First-principles data

V2NbTaO10 (Pm) | DFT-r2SCAN | crystal density 4.181 g/cm^3 | mean NN distance 1.780 Å | length of lattice vector b 3.407 Å | c lattice constant 12.20 Å | interaxial angle β in the conventional cell 91.65 degrees | average nearest-neighbor distance around Ta (CN = 5) 1.929 Å
GeSb2Se2Te2 (R3m), bismuth substitutional on germanium (Bi_Ge), site fraction 1/4 | DFT (LDA) | calculated widest DOS gap near the Fermi level E_F 0.243 eV | calculated energy separation between the highest filled and lowest empty states 0.000 eV
MgHgSe2 (P3m1) | WC | formation energy -0.8 eV per atom
Au5Li2(100) (C2/m), d_slab = 14.0 Å | revPBE+D3(BJ) | DOS near E_F (about ±0.2 eV) 0.277 states/eV per atom
Heusler SnFe2Ti, cobalt substitutional on iron (Co_Fe), 12.5% Co substitution | DFT-PBEsol | DOS near E_F (about ±0.4 eV) 0.460 states/eV per atom | total spin moment m_s of the cell 0.874 μ_B | largest local magnetic moment (spin contribution) 0.720 μ_B
MoN (molybdenum mononitride) (P63/mmc), tungsten substitutional on molybdenum (W_Mo) (site 1 of 2), doped at 1 in 16, biaxially strained by -0.8% in the (0001) plane | DFT-r2SCAN | ΔE_sub 0.2 eV
stishovite (silicon dioxide) (P42/mnm), boron substitutional on silicon (B_Si), site fraction 1/8 | mBJ | calculated widest DOS gap near the Fermi level E_F 6.943 eV | calculated energy separation between the highest filled and lowest empty states 0.000 eV; vs observed: undoped SiO2 (P42/mnm): optical gap 8.75 eV (single crystal, 290 K, optical absorption threshold)
C15 LaRu2 (Fd-3m), Pt substituting for Ru, 1 in 16 | DFT-PBE | DOS near E_F (about ±0.4 eV) 1.344 states/eV per atom
BiIn3Pd4Au8 (I4/mmm) | PET-MAD-S 1.6 (machine-learned potential) | Voigt–Reuss–Hill shear modulus 18.39 GPa | VRH-averaged elastic modulus E 52.38 GPa | maximum zone-centre vibrational frequency of the computational cell 146.9 cm^-1 | mixing energy relative to Au2PdIn and Au2PdBi in the P4/mmm structure 6.846 meV/atom
SbNbSe4 (P2/m), two-dimensional crystal, 2L | PBE+D3(BJ) | DOS near E_F (about ±0.2 eV) 0.192 states/eV per atom
Mg2Ge3O8 (C2/m) | DFT-r2SCAN (remark: doubtful) | orientationally averaged effective hole mass (harmonic average) 2.558 m0
Ga3In2P5 (Cm), tin substitutional on phosphorus (Sn_P) (next to 4 Ga), site fraction 1/15 | DFT-r2SCAN | calculated widest DOS gap near the Fermi level E_F 0.792 eV | calculated energy separation between the highest filled and lowest empty states 0.000 eV; vs observed: Ga0.6In0.4P (alloy, F-43m): band gap 1.85 eV (approximate; 30-35 nm film made by In ion implantation of GaP(111) and annealing)
PdPTe (Cm), (010) surface, 9.1 Å film | DFT (LDA) | surface energy γ 0.8 J/m2
Ti2N2O (Cmc21) | DFT-PBE | lattice parameter a 10.08 Å | length of lattice vector b 6.052 Å | c lattice constant 5.463 Å
Nb2LiNaO6 (R3), neutral lithium vacancy (V_Li), 40 atoms per supercell | DFT-PBE | calculated widest DOS gap near the Fermi level E_F 2.986 eV | calculated energy separation between the highest filled and lowest empty states 0.000 eV
B3 zinc(II) oxide(110), d_slab = 11.3 Å | HSE06@PBE | ionization potential 7.4 eV; vs observed: ZnO (P63mc): ionisation energy 8 eV (approximate)